Computed values

We ran HSE06+D3(BJ) on 4H-stannic sulfide [P6$_3$mc, hexagonal] ((0001)-plane biaxial strain: +1.5%) and found that its computed minimum vertical band gap is 2.385 eV. In the lab, unstrained SnS2 (CdI2 type (C6), P-3m1) shows a smallest direct gap of 2.88 eV (direct transition, optical absorption). We ran HSEsol on tetragonal Hf$_5$BN$_4$ [I4/m, tetragonal] (P = 6 GPa) and found that its mean atomic volume is 11.5 A^3/atom. We ran WC on tetragonal CdZnSe$_2$ [P4/mmm, tetragonal] and found that its formation energy from the elements is -0.44 eV per atom. When orthorhombic Si$_6$Sn$_2$CGe$_3$ [Fmm2, orthorhombic] is calculated with optB86b-vdW (remark: doubtful: it includes the strain energy of another functional's geometry), the mixing energy relative to Si$_2$CGe and Si$_2$SnGe in the Fmm2 structure is 29.72 meV/atom. When orthorhombic Be$_4$Ra$_2$AsP$_3$ [Amm2, orthorhombic] is calculated with HSE, the maximum zone-centre vibrational frequency of the computational cell is 567.0 cm⁻¹ and the mixing energy relative to RaBe$_2$P$_2$ and RaBe$_2$As$_2$ in the I4/mmm structure is 2.307 meV/atom. When rhombohedral Zn$_2$Hg$_2$S$_3$Se [R3m, rhombohedral] is calculated with PET-OMAD-S (machine-learned potential), the formation energy from the elements is -0.45 eV per atom. We ran PET-OMAD-S (machine-learned potential) on Ti2Ru3PtAl2 [P4/mmm] and found that its second-order elastic constant C$_{44}$ is 92.37 GPa, its Hill-averaged Poisson ratio is 0.282, its longitudinal wave speed c$_L$ in a polycrystal is 5.931 km s⁻¹, its transverse elastic wave velocity in the polycrystal is 3.266 km s⁻¹ and its Debye temperature from elastic constants is 451.3 K. When LuAuOSe [Cmme] is calculated with rMS-RPBEl, the conduction-band effective mass is 0.87 m₀. When cubic Fe$_5$Hf [F$\bar{4}$3m, cubic] (+1.2% [110] uniaxial strain) is calculated with GGA-PBEsol, the mean atomic volume is 12.6 A^3/atom. We ran PET-OMat-S (machine-learned potential) on Pt3Mg [Pm-3m] and found that its formation energy from the elements is -0.59 eV per atom. Experimentally, it has a formation enthalpy of -178 kJ/mol, or -0.4612 eV/atom (powder, 298 K, solution calorimetry in tin). We ran AM05 on orthorhombic Sc$_2$Se$_2$Te [Immm, orthorhombic] (+1.5% biaxial (100) strain at constant perpendicular cell length) and found that its strain energy per atom is 4.047 meV/atom and its average in-plane stress (tensile positive) is 1.598 GPa. When tetragonal SnCuPd$_2$ [P4/mmm, tetragonal] is calculated with LDA, the formation energy from the elements is -0.35 eV per atom. We ran MACE-MPA-0+D3(BJ) (machine-learned potential) on hexagonal lanthanum indium oxide [P6$_3$/mmc, hexagonal] (-3% [11$\bar{2}$0] uniaxial strain, lateral dimensions fixed) and found that its strain energy per atom is 9.114 meV/atom and its uniaxial normal stress (compression negative) is -6.264 GPa. When hexagonal Nb$_4$B$_2$SnSe [P$\bar{6}$m2, hexagonal] is calculated with HSE, the computed E$_{gap}$ is 0.00 eV. We ran GGA-PBEsol on trigonal Mn$_2$LaSb$_2$ [P$\bar{3}$m1, trigonal] (remark: doubtful) and found that its density is 6.624 g/cm^3, its length of lattice vector c is 7.269 Å and its average distance from the La site to its 6 nearest neighbors is 3.211 Å. When orthorhombic Ge$_2$Sn$_5$Si [Cmm2, orthorhombic] ((001)-plane biaxial strain: +3%) is calculated with GFN1-xTB (tight binding) (remark: doubtful: it relaxed to a cell whose proportions differ from the given one's by over 8%; without LO-TO splitting), the ω$_{max}$(Γ) is 354 cm⁻¹.